With PET-MAD-S 1.6 (machine-learned potential), we obtain for FrRb2SbTe4 (#121) (remark: without LO-TO splitting) a highest Γ-point phonon frequency of 177 1/cm.
Calculations on AgZnBi intermetallic (#12) ((010) biaxial strain, ε = -1.2%) with r²SCAN+SOC yield an average DOS within approximately ±0.2 eV of the Fermi level of 0.281 states/eV per atom.
With GFN1-xTB (tight binding), we obtain for zirconium titanium oxide (ZrTi5O8) (#65) a volume per atom of 10.0 A^3/atom.
With PET-OMat-S (machine-learned potential), we obtain for CoAl6 intermetallic (#166) a volume per atom of 15.2 A^3/atom.
Calculations on Fe4TiSi3 (P4/mmm) (+2% biaxial strain in the (001) plane) with DFT-r2SCAN yield a volume per atom of 11.0 A^3/atom.
With DFT-HSE06, we obtain for NpAl3 intermetallic (#221) (remark: not the ground state) a volume per atom of 19.1 A^3/atom.
Calculations on VCo2 intermetallic (#71) (in the unit cell of VPt2) with PBEsol+SOC (remark: doubtful) yield an average DOS within approximately ±0.2 eV of the Fermi level of 1.712 states/eV per atom, a largest on-site spin moment of 1.427 μ_B and a max. abs. orbital moment on a single atom of 0.092 μ_B.
Calculations on CoNiAgCu intermetallic (#25) (uniaxially strained by +1% along [001]) with DFT-HSE06 yield a calculated bandgap energy of 0.00 eV.
Calculations on Nb9AsO25 (#85) with DFT-PBEsol yield a calculated bandgap energy of 2.24 eV.
Calculations on PtNi3 intermetallic (#139) (non-spin-polarized) with LDA (VWN) (remark: doubtful: it includes the strain energy of another functional's geometry) yield a relative energy E_rel (FM-initialized state taken as zero) of 20.53 meV per Ni atom.
With MGGAC, we obtain for zirconium cobalt nickel silicide (Zr2CoNiSi2) (#166) an average DOS within approximately ±0.2 eV of the Fermi level of 0.711 states/eV per atom.
Calculations on delafossite CuInO2 with DFT-PBEsol yield a cell parameter a of 3.310 angstrom, a lattice constant c of 17.31 angstrom, a mass per unit volume of 6.380 g cm⁻³ and a mean nearest-neighbour (NN) spacing of 1.915 angstrom. When it is measured, a = 3.292, c = 17.388 Å (diffraction).